According to r2SCAN, LiHgPS4 (I-4) has a vertical energy gap from the conduction band edge to the next band up of 0.98 eV, a closest approach in energy of the top valence band to the next lower band around the VBM of 0.38 eV, a hole effective mass in the lightest direction of 1.17 mₑ, a m_h* along the heaviest direction of 1.19 mₑ, an energy separation between the VBM and the opposite-spin valence band edge of 0.00 eV and an energy separation between the highest and second-highest valence bands at the VBM k-point of 0.49 eV.
According to r2SCAN, a dilute Fe solute in Zr4AlC3 (P63/mmc) has a Fe solution enthalpy of 1.49 eV, a solution enthalpy ΔH_sol of Fe at the solid solubility limit of 1.57 eV and a volume change per Fe solute atom of -1.7 Å3.
According to r2SCAN+U, WTiCa2O6 (P2_1/c) has a relative mass loss Δm/m_0 for the first O2 release step of 3.9 %.
At the an optimally tuned hybrid (PBE-based) level, In3GaP4 (P-43m) shows a tuned amount of Fock exchange in the short range of 21.8 % and a position variance ⟨r²⟩ − ⟨r⟩² of the tuning Wannier function of 3.61 Å².
According to r2SCAN+rVV10, Mg2GaSbN4 (Pmn21) has a magnetic moment per atom of 0.00 Bohr magnetons per atom.
According to r2SCAN, a hydrogen interstitial (H_i) in Al2Ag3Rb (Cmcm) has a change in total magnetic moment of the cell on adding one H atom of 0.00 μ_B.
According to r2SCAN+rVV10, the (100) face of CuYTe2 (P2/m) has a surface energy per unit area of 0.26 J m⁻².
At the r2SCAN level, MnHfSb2 (P-3m1) shows a shear modulus μ of 42 GPa and an E-modulus of 105 GPa.
At the r2SCAN+rVV10 level, ZnBeTe2 (I-42d) shows an average volume per atom of 25.1 A^3/atom.
At the r2SCAN level, Sn7Ag24Rh (Imm2) shows a shear modulus μ of 26 GPa and an E-modulus of 72 GPa.
According to r2SCAN, the (201) surface of Th2MgGe2 (P4/mbm) has a work function φ of 3.50 eV.
At the r2SCAN+rVV10 level, BiHgO3 (R3) shows a shear modulus μ of 21 GPa and an E-modulus of 59 GPa.
According to r2SCAN, YLuO3 (P6_3cm) has a calculated density of 7.18 g/cm3, a formation energy ΔE_cp relative to the most competing phases of 64 meV/atom and a crystal binding energy relative to isolated atoms of 7.20 eV atom⁻¹.
At the r2SCAN level, the (111) surface of La2Zr2O7 (Fd-3m) shows a surface energy per unit area of 1.11 J m⁻².
At the r2SCAN level, BaSiN2 (Cmce) shows a calculated density of 5.27 g/cm3, a formation energy ΔE_cp relative to the most competing phases of -132 meV/atom and a crystal binding energy relative to isolated atoms of 5.43 eV atom⁻¹.
In experiments on TiNiSn (F-43m), the density is 7.14 g/cm³ (AgAsMg type, powder, X-ray density). According to r2SCAN+rVV10, half-Heusler titanium nickel stannide has a calculated density of 7.33 g/cm3, a formation energy ΔE_cp relative to the most competing phases of -139 meV/atom and a crystal binding energy relative to isolated atoms of 5.00 eV atom⁻¹.
At the r2SCAN level, the (01-15) face of Al4Zr2C5 (R-3m) shows a surface energy per unit area of 1.71 J m⁻².
According to the study of doping limits (r2SCAN, against HSE06's band edges), MgKAs (P4/nmm) has an E_CBM − E_pin for n-type doping of -0.422 eV and a p-type doping limit relative to the valence band maximum of -0.49 eV.
According to r2SCAN+U, WRb2F6 (I4/mmm) has a calculated E_g^dir of 2.32 eV.
At the r2SCAN+U level, NaCuSO4F (C2/c) shows a shear modulus μ of 27 GPa and an E-modulus of 70 GPa.
According to r2SCANh, Zn7Mg8GeSi16As32 (I-4) has a formation energy from the elements of -0.32 eV atom⁻¹.
At the r2SCAN level, Pd6PtCu (Fm-3m) shows an average volume per atom of 14.6 A^3/atom.
Experimentally, Mn2ErO5 (Pbam) has a volume of 10.78 Å³/atom (diffraction). According to r2SCAN, Mn2ErO5 (Pbam) has an average volume per atom of 10.7 A^3/atom.
According to r2SCAN, G-phase Co16Sc6Si7 has a calculated density of 6.38 g/cm3, a formation energy ΔE_cp relative to the most competing phases of -11 meV/atom, a crystal binding energy relative to isolated atoms of 5.11 eV atom⁻¹ and an electronic density of states at the Fermi level N(E_F) of 0.67 per eV per atom.
Measurements on TeO3 (R-3c) find a volume of 11.27 Å³/atom (diffraction). At the r2SCAN+rVV10 level, TeO3 (R-3c) shows an average volume per atom of 11.3 A^3/atom.
According to the study of a defect (r2SCAN, against HSE06's band edges), a gallium-on-hafnium substitution (GaHf) in HfPbS3 (Pnma) has a formation energy of the defect with the Fermi level at mid-gap, under growth conditions that favour it of 0.82 eV.
At the r2SCAN level, lithium orthotitanate (Cmcm) shows a shear modulus μ of 46 GPa and an E-modulus of 117 GPa.
At the r2SCAN level, the (11-20) face of Au12Cu6Li (R-3) shows a surface energy per unit area of 1.06 J m⁻².
At the r2SCAN+rVV10 level, vanadium(IV) sulfide (R3m) shows a formation energy from the elements of -1.06 eV atom⁻¹.
According to r2SCAN+rVV10, Cd2HgTe2S (Imm2) has a formation energy from the elements of -0.42 eV atom⁻¹.
According to r2SCAN, PaVB4 (Cmmm) has a calculated energy band gap of 0.00 eV.
At the r2SCAN level, the (10-10) face of Ni6Ca2P3 (P-62m) shows a r²SCAN adsorption energy E_ads of molecularly adsorbed CH4 of -0.23 eV.